Simulation summary

crystal, space group, system, functional, result, lab value
Th3UC4, Cmmm, -, PBEsol, net spin moment 0.0 μB per atom, -
sodium copper zirconium oxide NaCu3Zr2O6, P6_3/mcm, (0001) surface plane, r2SCAN, E_surf 1.1 J m-2, -
Ti5B6, Cmmm, interstitial O, r2SCAN, O–host binding energy for a single guest atom 2.75 eV; ΔV_rel(O_i) 6.3 Å3; ΔM_tot of the cell on adding one O atom 0.00 μB, -
yttrium cobalt germanide YCoGe, P4/nmm, -, r2SCAN, modulus of rigidity (G) 56 GPa; E-modulus 140 GPa, -
strontium aluminum oxide Sr4Al6O13, I-43m, -, HSE06, theoretical direct band gap 4.96 eV, -
NiGaGe, R-3m, "(01-15) surface, no spin", r2SCAN, E_surf 1.2 J m-2, -
barium platinum oxide Ba4PtO6, R-3c, -, r2SCAN, theoretical Eg 2.2 eV, -
calcium tetrafluoroborate, I4_1/acd, -, r2SCAN, cell volume per atom 13 Å^3/atom, Ca(BF4)2 (Pbca): volume = 12.56 Å³/atom (diffraction)
BaBON, P21/c, -, HSE06, cell volume per atom 15 Å^3/atom, -
cesium cobalt germanide CsCo6Ge8, P6/mmm, -, "r²SCAN, with faces that a learned potential relaxed and DFT didn't", "E_f (5 nm NP, from slabs relaxed by MLIP, not DFT) 0.097 eV atom⁻¹", -
ScNbMnAl3 intermetallic, P6_3mc, -, r2SCAN, theoretical Eg 0.0 eV, -
promethium titanium oxide Pm2Ti2O7, Fd-3m, -, r2SCAN, modulus of rigidity (G) 105 GPa; E-modulus 269 GPa, -
La4Cu3Si3HI, P3m1, -, r2SCAN, Wulff-averaged surface energy 0.57 J m-2; fraction of the Wulff shape covered by the predominant {hkl} family 60 %; ECS flatness 3.22; particle elongation (Gibbs–Wulff construction) 1; particle sphericity from the Wulff construction 0.73; formation energy of a 5 nm nanoparticle -0.662 eV atom⁻¹, -
Ni3O2(BO3), Pbam, -, r²SCAN+U, cell volume per atom 9 Å^3/atom, -
gadolinium monoxide, R-3m, -, r²SCAN+rVV10, theoretical Eg 0.2 eV, -
Ca7Cd4Sb4Te5, R-3m, -, G₀W₀@r²SCAN (with r²SCAN's spin-orbit coupling added), theoretical minimum direct band gap (G0W0+SOC) 1.14 eV; theoretical minimum direct gap minus fundamental gap from G0W0 with spin-orbit coupling 0.00 eV, -
potassium lithium vanadium sulfide KLi2VS4, I-42m, -, r2SCAN, ΔEf -1.3 eV atom⁻¹, -
CsPt50 intermetallic, I4/m, -, r2SCAN, density ρ 20.60 g/cc; energy relative to competing phases 118 meV/atom; cohesive energy Ec 5.48 eV atom⁻¹; density of states at the Fermi level 1.63 per eV per atom, -
Ti4Sn11MoO32, Fmmm, -, r²SCANh, ΔEf -2.2 eV atom⁻¹, -
LiCu5Pt6O12, P2/m, -, r2SCAN, cell volume per atom 12 Å^3/atom, -
BiCaO2Cl, P2_1/m, -, r²SCAN+rVV10, net spin moment 0.0 μB per atom, -
AuNb2TaC2S, P3m1, -, r2SCAN, cell volume per atom 14 Å^3/atom, -
SmSr4AsS4, I4/m, -, r²SCAN+rVV10, ΔEf -2.3 eV atom⁻¹, -
manganese gallium oxide MnGaO3, P-1, (001) surface plane, r2SCAN, E_surf 0.8 J m-2, -